## hexagonal AuGaHf (space group P-6m2, No. 187), +3% (0001) biaxial strain
PBE results
lattice constant a: 4.615 Å
lattice constant c: 6.161 Å
density: 13.01 g/cm³
mean distance to the nearest neighbour: 2.794 Å
shortest distance from Ga to its first shell of neighbours: 2.667 Å
longest distance from Ga to its first shell of neighbours: 2.667 Å

## cubic perovskite yttrium monoaluminate (space group Pm-3m, No. 221)
r2SCAN results
lattice constant a: 3.681 Å
density: 5.456 g/cm³
mean distance to the nearest neighbour: 1.993 Å
shortest distance from Y to its first shell of neighbours: 2.603 Å
longest distance from Y to its first shell of neighbours: 2.603 Å
experiment: YAlO3 (orthorhombic, Pnma): density 5.35 g/cm³ (single crystal, undoped)

## monoclinic AsClF4Sn4 (space group Cm, No. 8), P = 3 GPa
rev-vdW-DF2 results
lattice constant a: 9.036 Å
lattice constant b: 7.395 Å
lattice constant c: 5.696 Å
density: 5.775 g/cm³
mean distance to the nearest neighbour: 2.333 Å
shortest distance from As to its first shell of neighbours: 2.713 Å

## NaNbO3 (space group R3c)
PBEsol results
lattice constant a: 5.489 Å
lattice constant c: 13.71 Å
density: 4.563 g/cm³
mean distance to the nearest neighbour: 1.995 Å
experiment: a = 5.486, c = 13.73 Å (84 K, diffraction); NaNbO3 (natroniobite): density 4.4 g/cm³ (natural mineral)